DFT results

Co2PtNi (Pmmm); EAM (force field); bulk modulus: 191 GPa
CoPt2Cu (P-6m2, hexagonal); EAM (force field); bulk modulus: 206 GPa
SnGe4Se5 (R3m, rhombohedral); PET-OMat-S (machine-learned potential); bulk modulus: 33 GPa
Al5Sb3As2 (I-4m2, tetragonal); PET-OMat-S (machine-learned potential); bulk modulus: 55 GPa
MgLa6In (P4/mmm); PET-OMAD-S (machine-learned potential); bulk modulus: 34 GPa
Ag2CuIn (I-4m2, tetragonal); MACE-MPA-0 (machine-learned potential); bulk modulus: 80 GPa
Cs2GeI6 (Fm-3m, cubic), in the Cs2SnI6 lattice; PBEsol; bulk modulus: 8 GPa
L12 PtNi3 (Pm-3m, cubic); PBEsol; bulk modulus: 236 GPa
TaSi3C2Ge2 (Cm); PET-OMAD-S (machine-learned potential); bulk modulus: 142 GPa
Mg3Ag13 (P4mm, tetragonal); EAM (force field); bulk modulus: 88 GPa
TaVMoC2 (R3m, rhombohedral); PET-OMat-S (machine-learned potential); bulk modulus: 256 GPa
YTiZr2 (P3m1, trigonal); MACE-MPA-0 (machine-learned potential); bulk modulus: 69 GPa
MgCdIn4O8 (F-43m); PBEsol; bulk modulus: 141 GPa
Cd3Zn3STe5 (Cm, monoclinic); PET-OMAD-S (machine-learned potential); bulk modulus: 46 GPa
Al2AsSb (P-4m2, tetragonal); PET-OMat-S (machine-learned potential); bulk modulus: 57 GPa
L12 NiAu3; PBE; bulk modulus: 145 GPa
SnGe (F-43m, cubic); GFN1-xTB (tight binding); bulk modulus: 65 GPa
HfPt3S8 (C2/m, monoclinic); PBE+D3(BJ); bulk modulus: 43 GPa
Ga2AlSb3 (P3m1, trigonal); SevenNet-0 (machine-learned potential); bulk modulus: 44 GPa
HfTaGe2 (P4/mmm, tetragonal); r²SCAN; bulk modulus: 143 GPa
InGa2AlS6 (R3, rhombohedral); MACE-MPA-0 (machine-learned potential); bulk modulus: 82 GPa
BaSbPO2 (P4/mmm, tetragonal); MACE-MPA-0 (machine-learned potential); bulk modulus: 69 GPa
TaWMoAl (F-43m); EAM (force field); bulk modulus: 206 GPa
MgAg2In (Fm-3m, cubic); vdW-DF-C09; bulk modulus: 80 GPa
rutile SnO2; MACE-MPA-0 (machine-learned potential); bulk modulus: 174 GPa; vs lab value: bulk modulus 200 GPa (cassiterite, isothermal)
rock-salt GeC; r²SCAN; bulk modulus: 182 GPa
Mg2LaNbO6 (C2/m, monoclinic); MACE-MPA-0 (machine-learned potential); bulk modulus: 119 GPa
TaNbB2 (R-3m, rhombohedral); MACE-MPA-0 (machine-learned potential); bulk modulus: 288 GPa
NbTaCSi (P4/mmm); MACE-MPA-0 (machine-learned potential); bulk modulus: 213 GPa
Nb3Mo3CuAl (Pmm2); PET-OMat-S (machine-learned potential); bulk modulus: 175 GPa
Cd3PbS4 (Pm-3m, cubic); PBEsol; bulk modulus: 75 GPa
NbAs (I41md, tetragonal); PET-OMAD-S (machine-learned potential); bulk modulus: 155 GPa; vs lab value: bulk modulus 179.6 GPa (tetragonal, powder, 300 K, high-pressure XRD)